DFT results

Calculations on a two-dimensional crystal of ordered In₀.₇₅Ga₀.₂₅Te₀.₅Se₀.₅ with SCAN yield a calculated lowest direct band-gap energy E_dir of 1.561 eV. Calculations on rhombohedral BaTiO₃ with GW (G₀W₀@LDA) yield a calculated lowest direct band-gap energy E_dir of 4.003 eV. Experimentally, BaTiO3 (tetragonal, P4mm) has a smallest direct gap of 3.13 eV (single crystal, 298 K, from k^2 extrapolation, optical absorption edge). With GLLB-SC, we obtain for orthorhombic ordered Si₀.₅Ge₀.₅O₂ (Cmmm, no. 65) (-2.25% biaxial strain in the (001) plane) a calculated lowest direct band-gap energy E_dir of 5.758 eV. Calculations on trigonal ordered InSb₀.₂₅As₀.₇₅ (P3m1, no. 156) with PBEsol0 yield a calculated lowest direct band-gap energy E_dir of 0.728 eV. Calculations on cubic spinel Cd₂SnO₄ with DFT-PBE yield a calculated lowest direct band-gap energy E_dir of 0.149 eV. Calculations on cubic calcium tin zirconium oxide (Ca₂SnZrO₆) (Fm3̄m, no. 225) (on the lattice of Pb2SnZrO6) with LDA (VWN) yield a calculated lowest direct band-gap energy E_dir of 3.367 eV. Calculations on cubic titanium oxide (TiO₂) (Fm3̄m, no. 225) (on the lattice of ZrO2) with WC yield a calculated lowest direct band-gap energy E_dir of 1.461 eV. Measurements on unstrained TiO2 (anatase, I41/amd) find a smallest direct gap of 3.98 eV (experiment quoted from earlier work). Calculations on monoclinic ordered In₀.₁₂₅Ga₀.₈₇₅P₀.₆₂₅As₀.₃₇₅ (Cm, no. 8) (+2% uniaxial strain along [010], other dimensions held) with DFT-PBE yield a calculated lowest direct band-gap energy E_dir of 0.629 eV. Calculations on monoclinic ordered Sn₀.₂₅Ge₀.₂₅Si₀.₅O₂ (C2, no. 5) (-2.4% biaxial strain in the (100) plane) with DFT-PBE yield a calculated lowest direct band-gap energy E_dir of 3.286 eV. Calculations on a two-dimensional crystal of ordered Mg₀.₅Cd₀.₅I₁.₂₅Cl₀.₇₅ (+2% biaxial strain in its plane) with DFT-PBEsol yield a calculated lowest direct band-gap energy E_dir of 2.272 eV. Calculations on RuP2 (Pnnm) (on the lattice of RuAs2) with r²SCAN0 yield a calculated lowest direct band-gap energy E_dir of 2.434 eV. Calculations on orthorhombic ordered Sn₀.₅Ge₀.₅O₂ (Pmn2₁, no. 31) (-1% biaxial strain in the (010) plane) with WC yield a calculated lowest direct band-gap energy E_dir of 0.732 eV.